First-principles data

According to DFT-PBE, orthorhombic Pd₂GeSi in Pmc2₁ (+5.4% [001]/[100] shear strain) has a density of states N(E) averaged over approximately EF ± 0.2 eV of 0.288 states/eV per atom.

According to CHGNet 0.3.0 (machine-learned potential), cubic BaTiO₃ (+2.4% equibiaxial strain in (110)) has a V/N of 13.6 Å³/atom. Experiment gives unstrained BaTiO3 (Pm-3m) a volume of 12.89 Å³/atom (diffraction).

According to DFT-PBE, monoclinic OsFe₃B₄ in Pm (+1% equibiaxial strain in (001)) has a density of states N(E) averaged over approximately EF ± 0.2 eV of 0.746 states/eV per atom, a spin polarization around the Fermi energy of -57.40 %, a largest local magnetic moment (spin contribution) of 1.695 μB, an energy difference ΔE with respect to the unstrained lattice of 2.034 meV atom⁻¹ and a mean in-plane stress (negative in compression) of 3.819 GPa.

At the PET-OMat-S+D3(BJ) (machine-learned potential) level, InGa3S4 in P3m1 shows a bulk modulus K of 33 GPa.

At the DFT-r2SCAN level, L12 Ni₃Mn shows a V/N of 11.2 Å³/atom. When Ni3Mn (Pm-3m) is measured, the volume is 11.60 Å³/atom (diffraction).

At the EAM (force field) level, orthorhombic CoPdNi₂ in Pmm2 (+1.2% equibiaxial strain in (010)) shows a V/N of 12.3 Å³/atom.

According to DFT (LDA), rhombohedral MgGeN₂ in R3m (-1% equibiaxial strain in (0001)) (remark: doubtful; without LO-TO splitting) has a highest optical phonon frequency at Γ of 849 cm^-1.

At the MACE-MPA-0 (machine-learned potential) level, Nb8Al2C3N3 in P-3m1 shows a ΔEf of -0.70 eV/atom.

According to DFT-PBE, monoclinic FeCo₃B₄ in Pm ([001] axis strained uniaxially by +1.5%) has a density of states N(E) averaged over approximately EF ± 0.2 eV of 0.516 states/eV per atom, a spin polarization around the Fermi energy of -44.99 %, a largest local magnetic moment (spin contribution) of 1.076 μB, an energy difference ΔE with respect to the unstrained lattice of 1.453 meV atom⁻¹ and a uniaxial normal stress (compression negative) of 3.745 GPa.

At the DFT (LDA) level, orthorhombic PbSnCl₆ in Pmma (remark: doubtful) shows a density of states N(E) averaged over approximately EF ± 0.4 eV of 0.601 states/eV per atom.

According to PET-OMat-S (machine-learned potential), tetragonal Mn₃NiF₈ in P4̄2m (remark: doubtful) has a V/N of 12.0 Å³/atom.

At the DFT-PBE level, monoclinic FeTaO₄ in P2₁/c (+2.4% axial strain along [100] at fixed cross-section) shows a calculated band gap Eg of 0.51 eV.

At the DFT-PBE level, orthorhombic HfSiO₄ in Cmmm (-2% equibiaxial strain in (001)) shows a calculated band gap Eg of 1.98 eV. In the lab, unstrained HfSiO4 (amorphous) shows a band gap of 6.0 eV.

According to SCAN, monoclinic GeSi₃O₈ in C2 (+1.2% equibiaxial strain in (001)) has a calculated minimum direct band gap of 5.393 eV.

At the HSE06@PBE level, defect chalcopyrite CdGa₂Se₄ in I4̄ (+2% equibiaxial strain in (110)) shows a calculated minimum direct band gap of 2.097 eV. In experiments on unstrained CdGa2Se4 (I-4), the smallest direct gap is 2.5 eV (photoconductivity).

According to PET-OMAD-S (machine-learned potential), InGa2Al2As5 in Cm (+1% biaxial strain in the (001) plane) has a V/N of 24.1 Å³/atom.

According to DFT-PBE, ScN in P63mc (on the lattice of GaN) has an average nearest-neighbor distance of 1.961 Å and an average nearest-neighbor distance at the 4-coordinate Sc site of 1.969 Å.

At the DFT-r2SCAN level, rhombohedral InAl₄Sb₅ in R3m (3 GPa) (remark: doubtful: two programs disagree under PBEsol) shows an average electron effective mass of 0.31 mₑ.

At the DFT-PBEsol level, HgTe in P3221 shows a min. optical phonon freq. at Γ (imag. as negative) of 20.60 cm^-1.

According to HSE06@PBE, trigonal GaBP₂ in P3m1 has a calculated minimum direct band gap of 1.843 eV.

At the vdW-DF2 level, tetragonal LiBiO₂ in P4mm shows an average electron effective mass of 0.70 mₑ.

At the DFT-r2SCAN level, an ultrathin sheet of CaH₂O₂ shows a min. optical phonon freq. at Γ (imag. as negative) of 248.4 cm^-1.

According to TPSS, AgAu3S8 in Amm2 has a calculated band gap Eg of 0.00 eV.

At the DFT-PBE level, tetragonal TiZrO₄ in P4/nbm shows a V/N of 10.8 Å³/atom.

According to DFT (LDA), tetragonal InScSe₂ in I4/mcm (remark: doubtful: the gap is so narrow that the bands may be inverted) has an average electron effective mass of 0.40 mₑ.

At the DFT-r2SCAN level, cubic K2SiF6 in Fm-3m (+2% biaxial strain in the (001) plane) shows a min. optical phonon freq. at Γ (imag. as negative) of 53.06 cm^-1, a mean high-frequency relative permittivity of 1.846, a directionally averaged long-wavelength refractive index of 1.359 and a Δn (ne − no) of -0.002. When unstrained K2SiF6 (I1_1 type, Fm-3m) is measured, the refractive index is 1.3391 (at 589 nm).

At the r2SCAN+SOC level, rocksalt ScS in Fm3̄m shows a calculated band gap Eg of 0.00 eV. In experiments on it, the band gap is 0 eV (metallic, no gap).

According to DFT (LDA), Zr2CN in C2/m (-1.6% uniaxial strain along [010]) has an a of 12.24 Å, a length of lattice vector b of 3.156 Å, a unit cell dimension c of 7.797 Å, a density of 7.224 g/cm^3, an average nearest-neighbor distance of 2.259 Å and a shortest center-to-vertex distance in the C coordination polyhedron of 2.248 Å.

According to r2SCAN+rVV10, trigonal SnPd₄Te₅Se₅ in P3m1 has a density of states N(E) averaged over approximately EF ± 0.4 eV of 0.448 states/eV per atom.

At the DFT-PBEsol level, hexagonal InMnO₃ in P6₃/mmc (-0.8% equibiaxial strain in (0001)) (remark: not the ground state) shows a V/N of 11.4 Å³/atom.

According to DFT-PBE, monoclinic Au₆In₄SnBi in C2/m has a V/N of 23.5 Å³/atom.

At the DFT-PBE level, Fe2CoPtB2 in Fmm2 shows a net magnetic moment μ of 0.84 μB/atom.